When ordered CdSe0.625Te0.375 [P3m1] is calculated with hybrid DFT (HSE06), the calculated width of the largest electronic gap close to EF is 0.938 eV and the calculated energy of the lowest unoccupied state relative to the highest occupied state is 0.938 eV.
We ran GAM on NbS3-I [P-1] and found that its calculated width of the largest electronic gap close to EF is 0.416 eV and its calculated energy of the lowest unoccupied state relative to the highest occupied state is 0.416 eV. When it is measured, the band gap is 1.0 eV (photoconduction edge).
When MgGa2SnN4 [Pm] is calculated with DSH, the calculated width of the largest electronic gap close to EF is 2.639 eV and the calculated energy of the lowest unoccupied state relative to the highest occupied state is 2.639 eV.
When an O substitutional on F in LiSrCuF6 [P312] (on 1 of 18 sublattice sites) is calculated with DD-RSH-CAM (remark: doubtful), the calculated width of the largest electronic gap close to EF is 7.455 eV.
We ran hybrid DFT (HSE06) on a neutral Se monovacancy in a sheet of BiSeBr (calculated in a cell of 36 atoms) and found that its calculated width of the largest electronic gap close to EF is 1.390 eV and its calculated energy of the lowest unoccupied state relative to the highest occupied state is 1.390 eV.
When a Se substitutional on Ti in ilmenite NiTiO3 [R-3] (on 1 of 8 sublattice sites) is calculated with hybrid DFT (HSE06) (remark: not the ground state), the calculated width of the largest electronic gap close to EF is 3.469 eV, the calculated energy of the lowest unoccupied state relative to the highest occupied state is 3.469 eV, the total spin magnetic moment of the cell is 16 Bohr magnetons and the largest local magnetic moment (spin contribution) is 1.754 Bohr magnetons.
We ran B3PW91 on N substituting for O (site 1 of 2) in FeSO4F [C2/c] (1 in 16) (remark: not the ground state) and found that its calculated width of the largest electronic gap close to EF is 2.639 eV, its calculated energy of the lowest unoccupied state relative to the highest occupied state is 2.639 eV, its total spin magnetic moment of the cell is 19 Bohr magnetons and its largest local magnetic moment (spin contribution) is 4.289 Bohr magnetons.
When Ga5AlN6 [C222] is calculated with DD-PBE0, the calculated width of the largest electronic gap close to EF is 3.651 eV and the calculated energy of the lowest unoccupied state relative to the highest occupied state is 3.651 eV.
When a Cu substitutional on Ag in 2H delafossite AgAlO2 (on 1 of 8 sublattice sites) is calculated with hybrid DFT (HSE06), the calculated width of the largest electronic gap close to EF is 2.741 eV and the calculated energy of the lowest unoccupied state relative to the highest occupied state is 2.741 eV. Experiment gives undoped AgAlO2 (β, cristobalite type) a band gap of 2.95 eV.
We ran TASK on Pb4Cd2Se3Te3 [Cm] and found that its calculated width of the largest electronic gap close to EF is 1.145 eV and its calculated energy of the lowest unoccupied state relative to the highest occupied state is 1.145 eV.
We ran r2SCAN+rVV10 on a Pd substitutional on Cu in wurtz-stannite MgCu2SiS4 (on 1 of 8 sublattice sites) and found that its calculated width of the largest electronic gap close to EF is 1.799 eV and its calculated energy of the lowest unoccupied state relative to the highest occupied state is 0.287 eV. As measured, undoped MgCu2SiS4 (Pmn21) has an optical gap of 3.2 eV (at an unstated temperature, by diffuse reflectance).
We ran DFT-PBEsol on a N substitutional on O (site 3 of 3) in BeV2O6 [C2] (4.17% N substitution) (remark: doubtful) and found that its calculated width of the largest electronic gap close to EF is 1.404 eV.